DFT results

monoclinic MoNbS4 (Cm, #8) / rVV10 / computed Eg 0.00 eV
molybdenum digermanide, thin film exposing the (001) face, about 8 Å thick / PBEsol / lattice constant a 3.297 Å / mean nearest-neighbour distance 2.649 Å / geometric thickness (center to center of the outermost atoms) 6.728 Å
bcc tantalum, (001) face, 6.6 Å film / PBEsol / workfunction 3.93 eV; vs experiment: work function = 4.15 eV (single crystal, (001) face)
hexagonal NbS2Se2W (P-6m2, #187), neutral Va(Se), 24-atom cell / PBE+D3(BJ) / average displacement of first-nearest-neighbor atoms away from the defect site 0.123 Å / largest displacement of a host atom 0.172 Å
rhombohedral AlGaO3 (R3m, #160), (11-20) face, 6.2 Å film / PBEsol / mean nearest-neighbour distance 1.828 Å / film thickness (nucleus to nucleus) 5.850 Å / shortest interatomic distance 1.704 Å
monoclinic MoS6TaW (Cm, #8), two-dimensional crystal, 2 layers / LDA / workfunction 6.11 eV
tetragonal zinc silicate (I-42d, #122), Ga(Si), 1 in 4 / PBE / M_tot per cell 0.999 μB / largest local spin magnetic moment μ_spin 0.116 μB
orthorhombic O4SiSn (Cmmm, #65), (010) face, 9.8 Å film / PBEsol+D3(BJ) / electron affinity (EA) 5.85 eV
rhombohedral FeNi2Pt2 (R-3m, #166), (10-11) face, 9.1 Å film / EAM (force field) / γ_surf 2.18 J/m²
cesium tin(IV) iodide double perovskite, (111) face, 13.9 Å film / HSE06@PBE / electron affinity (EA) 5.16 eV
trigonal GaInPSb (P3m1, #156), (11-20) face, 4.2 Å film / PBEsol / electron affinity (EA) 3.75 eV
Ga6P3Sb2As (C2), (100) surface, 6.1 Å film / PBE / computed Eg 0.54 eV
orthorhombic CdHgSTe (Pmm2, #25), Au(Cd), under +2% of biaxial strain in the (001) plane ({001} on the underlying tetragonal axes), 12.5% Au / RPBE (remark: doubtful) / M_tot per cell 0.499 μB / largest local spin magnetic moment μ_spin 0.080 μB
GaAl3Sb4 (R3m), In substituting for Ga, 1 in 4 / LDA (remark: doubtful: it includes the strain energy of another functional's geometry) / substitution energy E_sub 0.15 eV
WMoTe4 (Cm) / revTPSS / computed minimum direct band gap 0.992 eV
GaAlNP (P3m1), (11-20) surface, 6.9 Å film / PBEsol / computed minimum direct band gap 1.505 eV
orthorhombic indium(III) telluride (Imm2, #44) / LDA / V/N 33.7 A^3/atom; vs experiment: In2Te3 (F-43m): volume = 35.18 Å³/atom (diffraction)
orthorhombic Li7Sn2 (Cmmm, #65), neutral Li(Sn) (next to 13 Li and 1 Sn), 36-atom cell / PBEsol / average displacement of first-nearest-neighbor atoms away from the defect site 0.071 Å / largest displacement of a host atom 0.135 Å
wurtzite ZnSe (P63mc), Mg substituting for Zn, 1 in 18 / PBEsol / lattice constant a 3.992 Å / unit-cell parameter c 6.557 Å / average distance from the dopant site to its 4 nearest neighbors 2.541 Å / ΔV_atom/V_atom 0.923 %
orthorhombic IrO4Ti (Cmmm, #65) / PBEsol / density of states within about 0.4 eV of the Fermi energy 0.368 states/eV per atom
tetragonal BaO6PbSn2 (I-42m, #121), (100) face, 8.8 Å film / PBEsol (remark: doubtful: it includes the strain energy of another functional's geometry) / γ_surf 1.16 J/m²
SnGeSeTe (R3m), (11-20) surface, 6.3 Å film / PBEsol / ionization energy 4.54 eV
rhombohedral antimony, neutral Va(Sb), 32-atom cell / PBE (remark: doubtful) / density of states within about 0.4 eV of the Fermi energy 0.316 states/eV per atom
corundum-type indium oxide, (0001) face, 7.4 Å film / r2SCAN+rVV10 / electron affinity (EA) 4.89 eV; vs experiment: In2O3 (Ia-3): electron affinity = 4.5 eV
InN, (110) film, about 11 Å thick / LAK / ionization energy 5.47 eV
trigonal CdSe3Zn2 (P3m1, #156), (11-20) face, 8.3 Å film / PBE / γ_surf 0.25 J/m²
trigonal MoNbW (P3m1, #156), Ti(Nb), 1 in 9 / r2SCAN / lattice constant a 4.514 Å / unit-cell parameter c 2.773 Å / average distance from the dopant site to its 8 nearest neighbors 2.771 Å / ΔV_atom/V_atom -0.489 %
monoclinic Ga4In2S3Se3 (Cm, #8) / PBEsol+D3(BJ) (remark: doubtful: it includes the strain energy of another functional's geometry) / E_form -0.57 eV/atom
ScInAlN3 (P3m1), (11-20) surface, 7.8 Å film / SevenNet-0+D3(BJ) (machine-learned potential) / γ_surf 2.10 J/m²
rhombohedral AsBiInSb (R3m, #160), neutral As(Bi), 28-atom cell, from the pure elements / PBEsol / ΔEf 0.02 eV
KH (Fm-3m), (001) surface, 5.6 Å film / PBEsol (remark: doubtful: the cell, or its vacuum, may be too small for this result) / computed minimum direct band gap 3.589 eV
trigonal Hg2S2SeZn (P3m1, #156), (11-20) face, 4.2 Å film / PBE / γ_surf 0.11 J/m²